We ran MACE-MPA-0 (machine-learned potential) on Au₅Pd₂Zn [I4/mmm, No. 139] and found that its volume is 16.9 Å³ per atom.

When TaW₂ [P6₃/mmc, No. 194] is calculated with LDA, the calculated band gap is 0.00 eV.

When Ga4NP2As [Cm] (+1.5% uniaxial strain along [001]) is calculated with GGA-PBEsol, the energy relative to the unstrained cell is 1.751 meV/atom and the uniaxial stress, positive in tension is 2.093 GPa.

We ran Stillinger-Weber (force field) on ordered Hg₀.₆Zn₀.₄Te [Cm, No. 8] and found that its shear modulus (Hill average) is 16.44 GPa, its Young's modulus (Hill average) is 44.11 GPa, its Poisson's ratio (Hill average) is 0.342, its longitudinal speed of sound in a polycrystal is 3.073 km/s, its transverse speed of sound in a polycrystal is 1.507 km/s and its elastic Debye temperature is 159.7 K.

When Cd₆SSe₄Te [Cm, No. 8] (at 4.5 GPa) is calculated with GGA-PBEsol, the density of states within about 0.4 eV of the Fermi level is 0.234 states/eV per atom.

When C₂H₆Cd [P2₁/c, No. 14] is calculated with r2SCAN+D3(BJ), the volume is 10.0 Å³ per atom. When C2H6Cd (P21/c) is measured, the volume is 11.16 Å³/atom (150 K, diffraction).

We ran GGA-PBEsol on ZrRhGa [Pnma, No. 62] and found that its density of states within about 0.4 eV of the Fermi level is 0.613 states/eV per atom and its energy relative to the P-62m structure is 34.40 meV/atom.

We ran r²SCAN on Cu₂BiScSe₄ [I-42m, No. 121] and found that its volume is 26.0 Å³ per atom.

When Ti₇Ga₂O₆ [C2/m, No. 12] is calculated with LDA, the calculated band gap is 0.00 eV.

We ran PET-MAD-S 1.6+D3(BJ) (machine-learned potential) on C₂₈H₁₂F₄N₄O₂S₂ [P-1, No. 2] (at 1 GPa) and found that its lowest optical phonon at the zone centre (negative if imaginary) is 47.55 cm⁻¹.

We ran r²SCAN on PdCo₂Pt₅Ni₂ [P2/m, No. 10] (-2% uniaxial strain along [100]) and found that its density of states within about 0.2 eV of the Fermi level is 0.835 states/eV per atom, its spin polarisation near the Fermi level is -52.14 %, its largest spin moment on one atom is 2.200 μB, its energy relative to the unstrained cell is 4.692 meV/atom and its uniaxial stress, positive in tension is -5.648 GPa.

When CFN [I4mm] (at 4 GPa) is calculated with DD-RSH-CAM, the calculated smallest direct gap is 11.30 eV.